Computed values

Q: What does DFT-r2SCAN give for the Co_i (q = 0) defect in orthorhombic Co3NiSi8 (#65) (24-atom supercell)?
A: The density of electronic states g(E) within roughly 0.4 eV on either side of the Fermi level is 0.255 states/eV per atom.

Q: What does LAK give for Si substituting for Al in MoCrAl (I4mm) (20% Si)?
A: The density of electronic states g(E) within roughly 0.4 eV on either side of the Fermi level is 0.670 states/eV per atom.

Q: What does DFT-PBE give for trigonal CuSi2P3 (#156)?
A: The density of electronic states g(E) within roughly 0.4 eV on either side of the Fermi level is 0.368 states/eV per atom.

Task: estimate the DFT-PBE result for rhombohedral Hf3W3Sb2 (#155).
Answer: density of electronic states g(E) within roughly 0.4 eV on either side of the Fermi level 0.532 states/eV per atom

Q: What does PW91 give for rhombohedral Cu2Al3 (#166)?
A: The density of electronic states g(E) within roughly 0.4 eV on either side of the Fermi level is 0.325 states/eV per atom.

Q: What does DFT-r2SCAN give for rhombohedral TiBiRu2O6 (#146)?
A: The density of electronic states g(E) within roughly 0.4 eV on either side of the Fermi level is 0.411 states/eV per atom, the spin polarization near E_F is -64.31 % and the max. atomic spin moment m_s is 0.533 Bohr magnetons.

Q: What does DFT-PBE give for fcc Ir?
A: The density of electronic states g(E) within roughly 0.4 eV on either side of the Fermi level is 0.849 states/eV per atom.

Q: What does DFT-PBEsol give for the Zr_Ta defect (next to 7 Ge and 3 Si) in monoclinic Ta3Ge5Si (#5) (1 out of 9)?
A: The density of electronic states g(E) within roughly 0.4 eV on either side of the Fermi level is 0.310 states/eV per atom.

Q: What does MS2 give for Ga substituting for Si (site 1 of 3) in Ti2GeSi3 (C222) (16.7% Ga)?
A: The density of electronic states g(E) within roughly 0.4 eV on either side of the Fermi level is 0.426 states/eV per atom.

Task: estimate the TPSS result for the Va_Te (q = 0) defect in tetragonal Mg3Cu2As2Te (#123) (32-atom supercell).
Answer: density of electronic states g(E) within roughly 0.4 eV on either side of the Fermi level 0.317 states/eV per atom

Q: What does DFT (LDA) give for the Bi_Sn defect (site 2 of 2) in hexagonal Ag3Au3Sn2 (#187) (1 out of 6)?
A: The density of electronic states g(E) within roughly 0.4 eV on either side of the Fermi level is 0.278 states/eV per atom.

Q: What does DFT-PBEsol give for cubic Mo6RhNi (#200)?
A: The density of electronic states g(E) within roughly 0.4 eV on either side of the Fermi level is 1.154 states/eV per atom.

Q: What does LAK give for Cl substituting for O (next to 2 Ir and 1 Ru) in RuIrO4 (Cmmm) (under -1.5% of biaxial strain in the (100) plane ({110} on the underlying tetragonal axes), 1 in 16)?
A: The density of electronic states g(E) within roughly 0.4 eV on either side of the Fermi level is 0.486 states/eV per atom.

Task: estimate the DFT-PBEsol result for substitutional vanadium on the titanium site in orthorhombic TiWGe2Si2 (#22) (V doping level: 25%).
Answer: density of electronic states g(E) within roughly 0.4 eV on either side of the Fermi level 0.416 states/eV per atom

Task: estimate the DFT (LDA) result for L12-ordered Fe3Pt.
Answer: density of electronic states g(E) within roughly 0.4 eV on either side of the Fermi level 1.396 states/eV per atom, spin polarization near E_F -8.57 % and max. atomic spin moment m_s 2.340 Bohr magnetons
When it is measured, the ordered moment is 2.7 μB (for Fe).

Task: estimate the DFT-PBEsol result for tetragonal Ba2TiNbO6 (#123).
Answer: density of electronic states g(E) within roughly 0.4 eV on either side of the Fermi level 0.213 states/eV per atom

Task: estimate the DFT-r2SCAN result for Cd substituting for Cu in AgCu (P4/nmm) (25% Cd).
Answer: density of electronic states g(E) within roughly 0.4 eV on either side of the Fermi level 0.269 states/eV per atom

Task: estimate the r2SCAN+D3(BJ) result for trigonal Hf2SSe2Te (#156) (remark: doubtful: the average over energy may be far from the value at the Fermi level itself, and can even change the other way).
Answer: density of electronic states g(E) within roughly 0.4 eV on either side of the Fermi level 0.307 states/eV per atom

Task: estimate the DFT (LDA) result for monoclinic Zr3NbMoWN6 (#8).
Answer: density of electronic states g(E) within roughly 0.4 eV on either side of the Fermi level 0.311 states/eV per atom

Q: What does DFT-PBEsol give for tetragonal Fe2AsCl (#99)?
A: The density of electronic states g(E) within roughly 0.4 eV on either side of the Fermi level is 0.523 states/eV per atom, the spin polarization near E_F is 6.45 % and the max. atomic spin moment m_s is 2.247 Bohr magnetons.

Task: estimate the PBE+D3(BJ) result for tetragonal Li2Mg3As2Se (#123).
Answer: density of electronic states g(E) within roughly 0.4 eV on either side of the Fermi level 0.196 states/eV per atom

Q: What does DFT-PBEsol give for the B_C defect (site 3 of 3) in orthorhombic Nb2Si3C5 (#44) (B doping level: 10%)?
A: The density of electronic states g(E) within roughly 0.4 eV on either side of the Fermi level is 0.413 states/eV per atom.

Task: estimate the DFT-PBEsol result for cubic Co3RuSi8 (#221).
Answer: density of electronic states g(E) within roughly 0.4 eV on either side of the Fermi level 0.414 states/eV per atom

Q: What does PW91 give for HfNi2Si2 (I4/mmm)?
A: The density of electronic states g(E) within roughly 0.4 eV on either side of the Fermi level is 0.526 states/eV per atom.

Task: estimate the DFT-PBEsol result for SnWS2Te2 (P3m1).
Answer: density of electronic states g(E) within roughly 0.4 eV on either side of the Fermi level 0.410 states/eV per atom

Q: What does DFT-r2SCAN give for Cd substituting for Al (site 2 of 2) in Al4Zr2C5 (R-3m) (8.33% Cd)?
A: The density of electronic states g(E) within roughly 0.4 eV on either side of the Fermi level is 0.174 states/eV per atom.

Q: What does DFT-PBEsol give for the Pd_Pt (q = 0) defect in orthorhombic PdPtSTe (#25) (32-atom supercell) (remark: doubtful)?
A: The density of electronic states g(E) within roughly 0.4 eV on either side of the Fermi level is 0.229 states/eV per atom.

Task: estimate the AM05 result for hexagonal VB2.
Answer: density of electronic states g(E) within roughly 0.4 eV on either side of the Fermi level 0.394 states/eV per atom

Q: What does DFT-PBE give for the Va_Rh (q = 0) defect in tetragonal IrRhAl4 (#139) (24-atom supercell)?
A: The density of electronic states g(E) within roughly 0.4 eV on either side of the Fermi level is 0.400 states/eV per atom.

Q: What does DFT (LDA) give for a neutral N vacancy in Zr3CN (R3c) (30-atom cell)?
A: The density of electronic states g(E) within roughly 0.4 eV on either side of the Fermi level is 0.638 states/eV per atom.

Q: What does SCAN give for cubic NiTi2 (#225)?
A: The density of electronic states g(E) within roughly 0.4 eV on either side of the Fermi level is 1.455 states/eV per atom.

Task: estimate the WC result for the Zn_Sn defect (site 2 of 2) in orthorhombic AgCu2Sn (#25) (Zn doping level: 12.5%).
Answer: density of electronic states g(E) within roughly 0.4 eV on either side of the Fermi level 0.268 states/eV per atom